Calculated properties

formula  symmetry  system  theory  result  measured
CaNaAuGeS4  C2  -4.5% biaxial strain in the (010) plane  GLLB-SC  theoretical direct band gap 3.033 eV  -
Rb₄AuH₃  Fmmm  at the lattice parameters of Cs₄AuH₃  GGA-PBEsol  theoretical direct band gap 1.879 eV  -
KScTe₂  R-3m  at the lattice parameters of RbScTe₂  r²SCAN  theoretical direct band gap 1.622 eV  -
rhombohedral BiFeO₃  -  strained +3.6% in shear between [1-100] and [11-20]  HSE  theoretical direct band gap 3.556 eV; largest single-site spin moment (m_max) 4.062 μB; energy relative to the unstrained structure 2.829 meV/atom; τ_shear 1.982 GPa  unstrained BiFeO3 (rhombohedrally distorted perovskite, R3c): ordered moment = 4.11 μB (single crystal, for Fe)